Calculated properties

We ran hybrid DFT (HSE06) on AgNbO3 [Pbcm] and found that its computed least direct gap is 3.21 eV and its computed band gap with spin-orbit coupling is 3.12 eV. When it is measured, the band gap is 2.8 eV (polycrystal, UV-vis absorption) and the optical gap is 2.8 eV (roughly, at an unstated temperature, by optical absorption, on a polycrystal).